Q: What does PBEsol give for a 2D form of ordered ZrS0.5SeTe0.5 (ε_biax = +2% in plane)?
A: The theoretical band gap Eg is 0.00 eV.

Q: What does PET-OMat-S (machine-learned potential) give for a 2D form of PbS (lead sulfide)?
A: The average in-plane Young's modulus of the sheet is 48.61 N/m.

Q: What does PBEsol give for Cs2MnS2 [Ibam, orthorhombic] (uniaxial strain ∥ [001]: -1.5%)?
A: The largest on-site spin moment is 4.147 μ_B, the E_strained − E_unstrained is 1.076 meV per atom and the uniaxial stress (tension positive) is -0.696 GPa.

Task: estimate the PBEsol result for HfNbN2 [P4/mmm, tetragonal].
Answer: bulk modulus 311 GPa

Q: What does SevenNet-l3i5 (machine-learned potential) give for Cs4TlNbBr12 [R-3m] (remark: without LO-TO splitting)?
A: The highest-frequency Γ mode without LO–TO splitting is 227 cm^-1.

Task: estimate the r2SCAN0 result for ordered Hf0.5Ti0.5O2 [Pc, monoclinic].
Answer: theoretical band gap Eg 5.48 eV
Experimentally, Hf0.5Ti0.5O2 (orthorhombic, Pbcn) has an optical gap of 3.42 eV (film, annealed, indirect allowed transition, XPS Hf:Ti 0.38:0.62, optical absorption).

Task: estimate the PBE result for LiI [Fm-3m] (at 3 GPa).
Answer: unit-cell parameter a 5.793 Å, ρ_calc 4.573 g cm⁻³, mean distance to the closest neighbouring atom 2.896 Å, smallest first-neighbour distance of iodine 2.896 Å, distance from I to its farthest first-shell neighbor 2.896 Å and ΔV/V0 -10.93 %
In the lab, LiI (B1, Fm-3m) at ambient pressure shows a density of 4.06 g/cm³. In the lab, LiI (rock salt, Fm-3m) at ambient pressure shows a = 6 Å (X-ray diffraction).

Task: estimate the PBEsol result for Cs4SnS4 [P-43m, cubic] (+3.6% (001) biaxial strain).
Answer: lowest optical-branch frequency at the BZ center (negative for an imaginary mode) 20.58 cm^-1, mean electronic dielectric constant ε∞ 3.723, n∞ (orientational average) 1.929 and ne − no 0.043

Task: estimate the PBEsol result for Ti3SiO8 [C2/m, monoclinic] (-2% (001) biaxial strain).
Answer: E_strained − E_unstrained 8.990 meV per atom and mean in-plane normal stress in the tension-positive convention -7.178 GPa

Q: What does rev-vdW-DF2 give for MoSeTe [P-6m2, hexagonal]?
A: The lowest optical-branch frequency at the BZ center (negative for an imaginary mode) is 26.55 cm^-1.

Task: estimate the PBE result for La2Ni2Tl [Pbam, orthorhombic].
Answer: unit-cell parameter a 7.728 Å, lattice constant b 15.59 Å and c-axis lattice parameter 3.872 Å

Q: What does PBE+D4 give for Al2SiO5 [Pnma, orthorhombic] (cell parameters taken from Ga2SiO5)?
A: The electron effective mass is 0.40 m0.

Task: estimate the AM05 result for cassiterite (tin dioxide).
Answer: theoretical band gap Eg 0.76 eV
Experiment gives it a band gap of 3.6 eV (tetragonal).

Q: What does PBE give for Sc2AgSn [F-43m, cubic]?
A: The formation energy per atom is -0.08 eV/atom.

Task: estimate the MACE-MPA-0 (machine-learned potential) result for W2NbAl9 [P-1, triclinic] (remark: doubtful).
Answer: Voigt–Reuss–Hill shear modulus 86.37 GPa, polycrystalline Young's modulus (Hill) 219.4 GPa, VRH Poisson's ratio 0.270, longitudinal wave speed cL in a polycrystal 6.427 km s⁻¹, transverse acoustic velocity vT in polycrystalline form 3.606 km s⁻¹ and Debye temperature from elastic constants 488.2 K

Q: What does PBEsol give for β′-AgCd (remark: without LO-TO splitting)?
A: The highest-frequency Γ mode without LO–TO splitting is 138 cm^-1.

Task: estimate the SevenNet-l3i5 (machine-learned potential) result for FeNi3Si4 [R3, rhombohedral].
Answer: Voigt–Reuss–Hill shear modulus 40.42 GPa, polycrystalline Young's modulus (Hill) 114.0 GPa, C11 249.6 GPa, C12 181.5 GPa, C13 191.4 GPa and C33 271.2 GPa

Task: estimate the PBEsol result for LaYCo4Cd4As4 [Pm].
Answer: formation energy per atom -0.28 eV/atom

Task: estimate the r2SCAN result for cubic titanium carbide (at 5 gigapascals).
Answer: electronic DOS in a window of about ±0.2 eV centered on the Fermi energy 0.127 states/eV per atom and m.p. 3477 K
Experiment gives TiC (NaCl type, Fm-3m) at ambient pressure a melting point of 3017 °C.

Q: What does HSE06 give for SnS2 [Fd-3m]?
A: The theoretical minimum direct band gap is 2.069 eV.
As measured, SnS2 (CdI2 type (C6), P-3m1) has a smallest direct gap of 2.88 eV (direct transition, optical absorption).

Q: What does r2SCAN give for PbMgSe2 [P3m1, trigonal] (at 2 gigapascals)?
A: The directionally averaged hole effective mass (harmonic mean) is 0.526 m0.

Q: What does PBE give for Zr2O3Se [Pmm2]?
A: The formation energy per atom is -2.75 eV/atom.

Task: estimate the PBE+D3(BJ) result for LiOH [P4/nmm] (+2% biaxial strain in the (001) plane).
Answer: lowest optical-branch frequency at the BZ center (negative for an imaginary mode) 289.0 cm^-1, mean electronic dielectric constant ε∞ 2.373, n∞ (orientational average) 1.541 and ne − no -0.040
Measurements on unstrained LiOH (P4/nmm) find a refractive index of 1.46 (at 589 nm).

Q: What does LDA give for ordered Na3CrO4Br0.5Cl0.5 [P4mm, tetragonal]?
A: The electron effective mass is 2.37 m0.

Task: estimate the PBEsol result for CoPd [Pmm2, orthorhombic] (spin-polarized, FM).
Answer: electronic DOS in a window of about ±0.2 eV centered on the Fermi energy 1.038 states/eV per atom, spin polarisation near the Fermi level -72.95 % and largest on-site spin moment 1.926 μ_B
In the lab, CoPd (alloy, Fm-3m) shows an ordered moment of 2 μB (for Co, neutron diffuse scattering).

Task: estimate the HSE06 result for HfGe3O8 [Immm, orthorhombic].
Answer: theoretical minimum direct band gap 3.560 eV

Task: estimate the HSE06@PBE result for Ba2SrSn3O9 [P-3m1, trigonal].
Answer: theoretical band gap Eg 2.21 eV

Q: What does PBEsol give for Ca2Sn [P63/mmc]?
A: The mean atomic volume is 29.0 Å³ per atom.

Q: What does r2SCAN give for a 2D form of ordered Hf0.5Zr0.5S2 (ε_biax = +3% in plane)?
A: The ionization potential (IP) is 6.94 eV.

Q: What does LDA give for Na6ZnSn2 [C2/m] (-0.8% biaxial strain in the (010) plane)?
A: The electronic DOS in a window of about ±0.2 eV centered on the Fermi energy is 0.099 states/eV per atom, the E_strained − E_unstrained is 0.434 meV per atom and the mean in-plane normal stress in the tension-positive convention is -0.404 GPa.

Task: estimate the WC result for HfNbTi2O8 [Cmmm].
Answer: largest on-site spin moment 0.231 μ_B

Task: estimate the WC result for Ru4Rh2CoCuAl8 [Cmmm, orthorhombic].
Answer: electronic DOS in a window of about ±0.4 eV centered on the Fermi energy 0.376 states/eV per atom